Mo₂S₃Se [P3m1, #156], -3% biaxial strain in the (0001) plane | LAK | harmonic mean of the directional hole effective masses 0.945 m₀
Cs₂BaPbCl₆ [P4/mmm, #123] | GGA-PBE | harmonic mean of the directional hole effective masses 0.399 m₀
cubic PbHfO3 [Pm-3m] | revPBE (remark: doubtful) | harmonic mean of the directional hole effective masses 1.699 m₀
LiVS3 [R3c] | GGA-PBE | harmonic mean of the directional hole effective masses 0.671 m₀
ScGaAl2N4 [Pm] | GGA-PBEsol | harmonic mean of the directional hole effective masses 3.058 m₀ | Voigt–Reuss–Hill shear modulus 81.24 GPa | isotropic Young's modulus in the Voigt–Reuss–Hill (VRH) scheme 211.8 GPa | Poisson's ratio (Hill) 0.304 | polycrystalline P-wave velocity 8.452 km/s
SnSi₅C₆ [P3m1, #156] | GFN1-xTB (tight binding) | harmonic mean of the directional hole effective masses 1.192 m₀
CaBe₂N₂ [P3̄m1, #164] | rSCAN | harmonic mean of the directional hole effective masses 0.556 m₀
GaAl₃N₄ [C2/m, #12], +2% biaxial strain in the (001) plane, other dimensions held | GGA-PBEsol | harmonic mean of the directional hole effective masses 0.478 m₀ | strain-induced change in total energy 12.12 meV/atom | mean in-plane stress σ_∥ (positive = tensile) 9.386 GPa
TiO₂(B) [C2/m, #12], -2% uniaxial strain along [010] | GGA-PBE (remark: doubtful) | harmonic mean of the directional hole effective masses 3.663 m₀; vs experiment: unstrained TiO2 (anatase, I41/amd): hole mass = 0.8 m_e
In2Ga3AlN6 [Cm], +1.5% biaxial strain in the (100) plane, other dimensions held | GGA-PBEsol | harmonic mean of the directional hole effective masses 0.268 m₀ | strain-induced change in total energy 6.514 meV/atom | mean in-plane stress σ_∥ (positive = tensile) 5.550 GPa
2H-WSe₂ [P6₃/mmc, #194], +1% biaxial strain in the (0001) plane, other dimensions held | GLLB-SC | harmonic mean of the directional hole effective masses 0.821 m₀; vs experiment: WSe2 (2H (Bernal-stacked) bilayer, P63/mmc): hole mass = 0.38 m_e (few layers, 2 layers, scanning SET compressibility)
Ti₂SnO₆ [C222, #21] | GGA-PBEsol (remark: doubtful) | harmonic mean of the directional hole effective masses 2.748 m₀
KMgSb [P4/nmm], -4.5% biaxial strain in the (001) plane | DFT-LDA (remark: doubtful) | harmonic mean of the directional hole effective masses 0.449 m₀ | strain-induced change in total energy 24.73 meV/atom
InGa5P3As3 [P3m1] | GGA-PBE | harmonic mean of the directional hole effective masses 0.096 m₀ | Voigt–Reuss–Hill shear modulus 41.48 GPa | isotropic Young's modulus in the Voigt–Reuss–Hill (VRH) scheme 102.7 GPa | C11 126.5 GPa | C12 37.56 GPa
CaZn2P2 [P-3m1], +1% biaxial strain in the (0001) plane | PBEsol+D3(BJ) | harmonic mean of the directional hole effective masses 0.245 m₀ | strain-induced change in total energy 1.893 meV/atom | mean in-plane stress σ_∥ (positive = tensile) 1.899 GPa
beta-Ge₃N₄ | GGA-PBE (remark: doubtful) | harmonic mean of the directional hole effective masses 6.383 m₀